Simulation summary

| Formula | Symmetry | Case | Method | Remark | Result | lab value |
|---|---|---|---|---|---|---|
| Ir3Ba2O8 | C2/m | - | r²SCAN+rVV10 | - | mean atomic volume 14.9 Å^3/atom | - |
| CePd5Al2 | I4/mmm | - | r2SCAN | the magnetic order is undecided | largest local moment 0.80 μB; saturation magnetization 0.00 T; magnitude of the spin polarisation of the Fermi-level density of states 0.00 % | saturation moment per atom 0.25 μB (tetragonal ZrNi2Al5-type, single crystal, in a saturating field, 0.3 K, capacitive Faraday magnetometry) |
| W31Ga | Fm-3m | (111) surface | r2SCAN | - | surface energy per unit area 3.61 J/m2 | - |
| Ba5Au2O8 | I4/mmm | - | r²SCAN+rVV10 | - | crystal density 7.75 g/cm³; signed distance to the hull of all other phases (positive above) -26 meV per atom; cohesive energy 4.96 eV per atom | - |